According to r²SCAN, B2 ScCo has a volume of 15 Å³/atom. When ScCo (Pm-3m) is measured, the volume is 15.55 Å³/atom (diffraction).
According to r2SCAN+rVV10, Cd2 Hg2 Se5 Zn1 in I-4m2, no. 119 has a formation energy of -0.5 eV/atom.
At the r2SCAN+rVV10 level, Ga1 Te2 Tl1 in I4/mcm, no. 140 shows a calculated band gap of 0.7 eV. Experimentally, Ga1 Te2 Tl1 (I4/mcm) has a band gap of 0.84 eV (thermal gap from electrical transport).
At the r2SCAN, with independent particles level, Cd1 Cu1 Pd2 in I4/mmm, no. 139 shows a film's extinction coefficient k at 248 nm of 1.79 and a film's refractive index n at 248 nm of 1.45.
According to r²SCAN, Ca2MgSi2O7 in P-421m has a volume of 13 Å³/atom. Experimentally, it has a volume of 12.82 Å³/atom (348 K, diffraction).
According to HSE, Al2 Te3 in Cc, no. 9 has a volume of 33 Å³/atom.
At the Boltzmann equation in r2SCAN level, CaIn10O16 in R3m shows a ratio of the best direction's lattice thermal conductivity to the worst's at 300 K by the Boltzmann equation in r2SCAN of 1.10, a lattice thermal conductivity in its worst direction at 300 K by the Boltzmann equation in r2SCAN of 5.34 W/(m K), a mean width of the phonons, as a share of their frequency, in r2SCAN at 300 K of 1.8 % and a mean lattice thermal conductivity at 300 K by the Boltzmann equation in r2SCAN of 5.71 W/(m K).
At the r²SCAN level, Cu2 Mg1 Sn1 Te4 in I-42m, no. 121 shows a lattice thermal conductivity in its best direction at 300 K by the Boltzmann equation in r2SCAN of 6.37 W/(m K).